Computed values

## Na5C3N6 (Im-3m), P substituting for C, 1 in 6
optB86b-vdW results
remark: doubtful: it includes the strain energy of another functional's geometry
ΔE_sub: 1.09 eV

## tetragonal bismuth oxyselenide (Bi2O2Se) (I4/mmm), (101) surface plane, 7.4 Å film
PBEsol results
EA: 3.07 eV

## hexagonal indium monosulfide (InS) (P63/mmc), 2D sheet, 2 layers
PBEsol+D3 results
theoretical energy band gap: 1.32 eV
expt.: bulk InS (β, orthorhombic, Pnnm): band gap 2.07 eV (indirect)

## tetragonal TaWMo (I4mm)
rSCAN results
average DOS within approximately ±0.4 eV of the Fermi level: 0.416 states/eV per atom

## monoclinic IrCoGeSi (P21)
PET-OMat-S (machine-learned potential) results
volume per atom: 13.3 Å³/atom

## (110) tetragonal PbSn4Se5 surface (I4/mmm), 6.0 Å film
rVV10 results
EA: 3.42 eV

## (001) orthorhombic AlW2 surface (Fmmm), 13.1 Å film
PBEsol results
work function φ: 5.63 eV

## WP, (100) film, about 9 Å thick, with N for the outermost P
PBE results
mean nearest-neighbour distance: 2.228 Å
thickness between the outermost atoms: 7.663 Å
distance from a substituent to the closest unsubstituted atom of the slab: 1.932 Å

## (010) marcasite-type iron diselenide surface, 8.7 Å film
PBEsol results
remark: doubtful
work function φ: 5.03 eV

## (11-20) trigonal CdHgTe2 surface (P3m1), 4.6 Å film
LAK results
remark: doubtful: it includes the strain energy of another functional's geometry
E_surf: 0.16 J m⁻²

## Cd2Zn2SeS3 (Fmm2)
PBEsol results
hole conductivity effective mass (directional harmonic mean): 0.275 m₀
Voigt–Reuss–Hill shear modulus: 23.24 GPa
Hill-averaged Young's modulus: 62.44 GPa
max. Γ phonon freq. (computed cell): 305.8 cm⁻¹
E_mix (ref. CdZnS2 and CdZnSe2, both P-4m2): 3.961 meV atom⁻¹

## (010) m-zirconium dioxide surface, 5.2 Å film
HSE06@PBE results
theoretical smallest direct gap: 3.655 eV
expt.: bulk ZrO2 (monoclinic, P21/c): smallest direct gap 5.3 eV (electron energy loss spectroscopy)

## rhombohedral PtAgCu3 (R3m)
r²SCAN results
theoretical energy band gap: 0.00 eV

## hexagonal TaMo3S8 (P-6m2), iron on the molybdenum site (site 1 of 2), 1 in 9
PBE+D3(BJ) results
ΔE_sub: 2.82 eV

## TaMoS3Se (P3m1), As substituting for S (site 2 of 3), 16.7% As
r²SCAN results
remark: doubtful
average DOS within approximately ±0.4 eV of the Fermi level: 0.522 states/eV per atom

## β-brass (CuZn), (110) surface plane, 12.4 Å film
PBE results
remark: doubtful: it includes the strain energy of another functional's geometry
E_surf: 1.44 J m⁻²

## low cristobalite (silica), (001) surface plane, 15.5 Å film
PBEsol results
remark: doubtful: it includes the strain energy of another functional's geometry
E_surf: 2.08 J m⁻²
expt.: SiO2 (phase not stated): mean surface energy 0.287 J/m² (surface free energy in vacuo)

## (11-20) hexagonal HfGa surface (P-6m2), 6.2 Å film
PBEsol results
average DOS within approximately ±0.2 eV of the Fermi level: 0.657 states/eV per atom

## hexagonal NbMoS2Se2 (P-6m2), neutral sulfur-on-selenium antisite, 24-atom cell, from the pure elements
PET-OMat-S (machine-learned potential) results
remark: doubtful: it includes the strain energy of another functional's geometry
ΔE_f: -0.26 eV

## monoclinic niobium diarsenide (NbAs2) (C2/m), (100) surface plane, 16.4 Å film
LDA results
remark: doubtful: it includes the strain energy of another functional's geometry
E_surf: 1.76 J m⁻²

## LiMnAs (P4/nmm), neutral C interstitial, 24-atom cell
PBEsol results
max. displacement of host atoms: 0.310 Å

## (001) B1 potassium hydride surface, 16.8 Å film
r2SCAN+D3(BJ) results
ionization energy: 4.03 eV

## rock-salt BaSe (Fm-3m), (110) surface, 6.9 Å film
HSE06@PBE results
theoretical energy band gap: 1.90 eV
expt.: bulk BaSe (Fm-3m): band gap 3.7 eV

## cubic barium zirconate (Pm-3m), neutral zirconium vacancy defect, 40-atom cell, from the pure elements
SevenNet-0 (machine-learned potential) results
ΔE_f: 15.58 eV

## monoclinic In3P2As (Cm)
r²SCAN results
a-axis length: 15.65 Å
unit cell dimension b: 4.217 Å
unit cell dimension c: 10.06 Å
lattice parameter β (conventional cell): 105.7 degrees

## Sn4MgCd3O8, 2D sheet
PBEsol results
remark: doubtful
ionization energy: 5.36 eV

## tetragonal aluminium phosphate (AlPO4) (I-4), (100) surface plane, 7.6 Å film
PBEsol results
E_surf: 1.09 J m⁻²

## FeB-type YNi (Pnma), (010) surface, 8.1 Å film
r²SCAN results
remark: doubtful: it includes the strain energy of another functional's geometry
E_surf: 1.39 J m⁻²

## rhombohedral GaAlO3 (R3c)
HSE06@PBE results
theoretical smallest direct gap: 5.379 eV
expt.: GaAlO3 (alloy, R-3c): band gap 6.45 eV (film, XPS energy-loss onset)

## hexagonal CrVS4 (P-6m2), neutral chromium-on-vanadium antisite, 24-atom cell
LDA results
average DOS within approximately ±0.4 eV of the Fermi level: 0.371 states/eV per atom
maximum local spin moment: 0.004 μB

## A15 V3Co
PBEsol results
average DOS within approximately ±0.4 eV of the Fermi level: 0.968 states/eV per atom

## hexagonal NbMoN2 (P-6m2)
PBE results
average DOS within approximately ±0.4 eV of the Fermi level: 0.411 states/eV per atom